Computed values

Crystal, Symmetry, System, Functional, Remark, Result, observed
Al5InP2As3Sb, Cm, -, r2SCAN, -, mean interatomic distance between indium and its 4 nearest neighbouring atoms 2.584 Å; mean interatomic distance between aluminum and its 4 nearest neighbouring atoms 2.480 Å, -
AlNbTiC, "P-6m2, no. 187", "N incorporated on the C sublattice (NC), 12.5% N", rev-vdW-DF2, -, "near-Fermi-level density of states (DOS, window half-width ≈ 0.4 eV) 0.361 states/eV per atom", -
ordered Ga0.5Al0.5N, "P3m1, no. 156", "(11-20) facet, 4.8 Å film", r2SCAN, -, computed lowest direct bandgap 2.008 eV, -
LaLi3CSe, "P3m1, no. 156", "(11-20) facet, 8.1 Å film", PBE, -, valence band maximum below the vacuum level 3.22 eV, -
GaAl2La3O9, "P-3m1, no. 164", -, SevenNet-l3i5 (machine-learned potential), -, S-wave velocity of the polycrystalline material 3.998 km s⁻¹; Debye temperature from elastic constants 588.7 K, -
tetragonal hafnium(IV) oxide, -, "(100) facet, 3.6 Å film", PBE, -, computed VBM–CBM gap 4.06 eV, bulk HfO2 (P21/c): band gap = 5.9 eV
TiZrHfGeO8, "I-4, no. 82", "neutral H interstitial defect (H_i), 24-atom cell, from the pure elements", PBE, doubtful: it includes the strain energy of another functional's geometry, defect formation energy 2.10 eV, -
ordered Hf0.5Zr0.5Se2, "C2/m, no. 12", "free-standing 2D crystal, 1 layer", PBE+D3(BJ), -, mean nearest-neighbor separation 2.675 Å; z_max − z_min of the atomic positions 3.183 Å; unit-cell parameter a 3.746 Å; b lattice parameter 6.476 Å, -
NiCu3, "Pm-3m, no. 221", "(111) facet, 4.1 Å film", WC, doubtful: it includes the strain energy of another functional's geometry, surface energy 1.83 J m⁻², -
AsTaO4, "Pnna, no. 52", -, MACE-MPA-0 (machine-learned potential), -, V/N 13.9 Å³/atom, -
ordered AlP0.2As0.8, "I-4m2, no. 119", -, MS2, doubtful: it includes the strain energy of another functional's geometry, formation energy per atom -0.63 eV/atom, -
ordered In0.5Ga0.5Se, "P3m1, no. 156", "free-standing 2D crystal, 4 layers", PET-OMat-S+D3(BJ) (machine-learned potential), -, energy of cleavage 0.31 J m⁻², -
NbHf2TiC4, "C2/m, no. 12", "(010) facet, 7.9 Å film", r2SCAN, -, computed VBM–CBM gap 0.00 eV, -
ordered Ta0.8Nb0.2N, "P-6m2, no. 187", "C incorporated on the N sublattice (CN) (site 2 of 3), 5% C", r²SCAN+SOC, doubtful, "near-Fermi-level density of states (DOS, window half-width ≈ 0.4 eV) 0.117 states/eV per atom", -
CSi2, "Imma, no. 74", -, PBEsol, -, "near-Fermi-level density of states (DOS, window half-width ≈ 0.2 eV) 0.292 states/eV per atom", -
Ga2PSb, P3m1, "(11-20) surface, 8.1 Å film", r2SCAN, -, E_vac − E_CBM 3.86 eV, -
ordered SiAs0.5P0.5, "Cm, no. 8", "free-standing 2D crystal, 2 layers", PBE+D4, doubtful, valence band maximum below the vacuum level 5.26 eV, -
ordered Zr0.5Ti0.5O2, "Pmma, no. 51", "(100) facet, 5.8 Å film", r²SCAN+rVV10, -, E_vac − E_CBM 4.06 eV, -
fcc nickel, -, "(110) facet, 7.3 Å film", MACE-MPA-0 (machine-learned potential), -, surface energy 3.20 J m⁻², Ni (Fm-3m): mean surface energy = 1.86 J/m² (in ultra high vacuum or helium)
orthorhombic ZnSiN2, Pna21, "(010) surface, 12.5 Å film", PBEsol, -, surface energy 2.18 J m⁻², -
ordered InSe0.5S0.5, "C2/m, no. 12", "free-standing 2D crystal, 1 layer", PBE0@PBE, -, computed VBM–CBM gap 3.28 eV, -
HfZr2CN2, P3m1, "Pb substituting for Zr (next to 6 N), 1 in 8", PBEsol, -, "near-Fermi-level density of states (DOS, window half-width ≈ 0.4 eV) 0.230 states/eV per atom", -
TiTa2Ge2Si4, "C222, no. 21", "(001) facet, 20.1 Å film", PET-MAD-S 1.6 (machine-learned potential), -, surface energy 2.38 J m⁻², -
Al5BN4P2, "P3m1, no. 156", -, PBE+D3, -, "near-Fermi-level density of states (DOS, window half-width ≈ 0.4 eV) 0.121 states/eV per atom", -